Calculated properties

TaW<sub>2</sub>Mo<sub>2</sub>C<sub>5</sub> (space group P3m1), ordered, space group P3m1, 20% unlike pairs by DFT (PBEsol) => density of states within about 0.4 eV of the Fermi level 0.293 states/eV per atom, energy relative to the P3m1 order with 7% unlike pairs 0.341 meV/atom
KCr<sub>7</sub>O<sub>12</sub> (space group R-3) by PBE+U => magnetic moment 0.95 μB per atom
MgZnSe<sub>2</sub> (space group P3m1) by DFT-LDA => electron effective mass 0.12 electron masses
InGaSe<sub>2</sub> (space group P4/mmm) by PET-MAD-S 1.6 (machine-learned potential) => volume 23.0 Å³ per atom
HgSe (space group P6<sub>3</sub>/mmc) by DFT-LDA => density of states within about 0.2 eV of the Fermi level 0.343 states/eV per atom, mean Fermi velocity 5.388 10⁵ m/s, shear modulus (Hill average) 3.15 GPa, Young's modulus (Hill average) 9.32 GPa, Poisson's ratio (Hill average) 0.479; vs experimental value: HgSe (F-43m): shear modulus = 14.8 GPa (isotropic average of measured elastic constants), Poisson's ratio = 0.361 (isotropic average of measured elastic constants)
WS<sub>3</sub> (space group P4/nmm) by DFT (PBEsol) => volume 29.0 Å³ per atom
Sn<sub>2</sub>Cd<sub>2</sub>SSe<sub>3</sub> (space group Pm) by rev-vdW-DF2 => density of states within about 0.2 eV of the Fermi level 0.116 states/eV per atom
Y<sub>2</sub>FeCo<sub>3</sub>B<sub>4</sub> (space group C222), uniaxial [001] strain of +3.6%, laterally clamped by PET-OMAD-S (machine-learned potential) => energy relative to the unstrained cell 14.67 meV/atom, uniaxial stress, positive in tension 11.00 GPa
AlPTe4 (space group I222) by DFT-LDA (remark: doubtful: it includes the strain energy of another functional's geometry) => formation energy 0.03 eV per atom
ZrSeTe, free-standing 2D crystal, in-plane ε<sub>xx</sub> = ε<sub>yy</sub> = -1.5% by DFT (PBE) => density of states within about 0.2 eV of the Fermi level 0.275 states/eV per atom, energy relative to the unstrained cell 4.832 meV/atom, mean in-plane stress, positive in tension -0.908 N/m
AuBe (space group R-3m) by PET-OMat-S (machine-learned potential) => shear modulus (Hill average) 12.72 GPa, Young's modulus (Hill average) 36.97 GPa, energy relative to the P213 structure 244.7 meV/atom
cubic ZrO<sub>2</sub> (space group Fm-3m) by LAK => shear modulus (Hill average) 109.5 GPa, Young's modulus (Hill average) 286.1 GPa, elastic constant C11 546.8 GPa, elastic constant C12 95.47 GPa, elastic constant C44 64.40 GPa; vs experimental value: Young's modulus = 200 GPa (cubic, ceramic, 293 K), C11 = 410 GPa (cubic, single crystal, Y2O3-stabilised, 4-20 wt% Y2O3), C12 = 110 GPa (cubic, single crystal, Y2O3-stabilised, 4-20 wt% Y2O3), C44 = 60 GPa (cubic, single crystal); ZrO2 (baddeleyite, P21/c): shear modulus = 97 GPa
CaF2-type CoSi<sub>2</sub>, (001) plane strained biaxially by +0.8% by GFN1-xTB (tight binding) => energy relative to the unstrained cell 0.921 meV/atom, mean in-plane stress, positive in tension 1.301 GPa
MnFeNi<sub>2</sub> (space group Pmmm) by DFT (PBEsol) => formation energy -0.04 eV per atom
Ta<sub>3</sub>NbC<sub>4</sub> (space group Pmmm), under uniaxial strain of +1.5% in the [001] direction by DFT-LDA (remark: doubtful: the k-mesh, or the interpolation on it, may be too coarse) => density of states within about 0.2 eV of the Fermi level 0.322 states/eV per atom
B<sub>3</sub>AlP<sub>2</sub>Sb<sub>2</sub> (space group Amm2) by PET-MAD-S 1.6 (machine-learned potential) => shear modulus (Hill average) 73.45 GPa, Young's modulus (Hill average) 178.6 GPa, Poisson's ratio (Hill average) 0.215, Vickers hardness (empirical estimate) 11.09 GPa, longitudinal speed of sound in a polycrystal 6.683 km/s, transverse speed of sound in a polycrystal 4.024 km/s
KLaRuO<sub>4</sub> (space group I4mm), (001) plane strained biaxially by +1.5% by DFT (r2SCAN) => density of states at the Fermi level 0.637 states/eV per atom, energy relative to the unstrained cell 6.044 meV/atom, mean in-plane stress, positive in tension 4.407 GPa
InAl<sub>2</sub>N<sub>3</sub> (space group Cmc2<sub>1</sub>) by DFT (r2SCAN) (remark: doubtful) => hole mass (harmonic mean over directions) 0.769 m_e
SnSi3O8 (space group C2) by SevenNet-0 (machine-learned potential) => shear modulus (Hill average) 24.57 GPa, Young's modulus (Hill average) 43.49 GPa
W<sub>3</sub>MoO<sub>12</sub> (space group Pmm2), under uniaxial strain of -3% in the [001] direction by DFT (PBEsol) => volume 13.7 Å³ per atom
CoNiCu (space group P3m1) by DFT-LDA => magnetic moment 0.71 μB per atom
GeSi2 (space group P-3m1), -2.4% uniaxial strain along [1-100] by GFN1-xTB (tight binding) (remark: doubtful: the gap is so narrow that the bands may be inverted) => electron effective mass 0.32 electron masses
MoCrB4 (space group P6/mmm), +1.5% uniaxial strain along [1-100] by DFT (PBEsol) => density of states within about 0.4 eV of the Fermi level 0.481 states/eV per atom, largest spin moment on one atom 1.744 μB
Nb<sub>2</sub>CB (space group R-3m) by DFT-LDA => volume 11.3 Å³ per atom